Computed values

formula	space group	system	theory	remark	atomic volume [A^3/atom]	experiment
rhombohedral Cd2Hg3S5	R3m	-1.2% uniaxial strain along [1-100]	r2SCAN meta-GGA	-	25.8	-
triclinic C3H6N8	P-1	-	r²SCAN+D3(BJ)	-	8.3	volume = 8.57 Å³/atom (150 K, diffraction)
trigonal AcRuCoO6	P-31m	-	PET-OMat-S (machine-learned potential)	-	13.5	-
tetragonal Fe5Sn	P4/mmm	-	HSE06 hybrid DFT	-	14.2	-
monoclinic Na2CuF4	P21/c	+2.4% biaxial strain in the (010) plane	PET-OMat-S (machine-learned potential)	-	13.2	unstrained Na2CuF4 (P21/c): volume = 12.26 Å³/atom (diffraction)
trigonal Ca2YS3	P-3m1	-	DFT-LDA	-	20.9	-
monoclinic Pb3Be3S2Se4	Cm	-0.75% uniaxial strain along [010]	r2SCAN meta-GGA	-	25.1	-
orthorhombic Ni2AgSn	Ama2	at 8 GPa	HSE06 hybrid DFT	-	13.8	-
tetragonal Ti2Fe3Al	P4/mmm	+2% uniaxial strain along [001]	rMS-RPBEl	-	12.6	-
hexagonal Co3Ni	P-6m2	at 4 GPa	SevenNet-0 (machine-learned potential)	-	10.5	-
orthorhombic Pt5PdCo6	Immm	-	EAM (force field)	-	12.9	-
tetragonal Ta3Ti4	I4/mmm	-	r2SCAN meta-GGA	doubtful: it relaxed to a cell whose proportions differ from the given one's by over 8%	17.5	-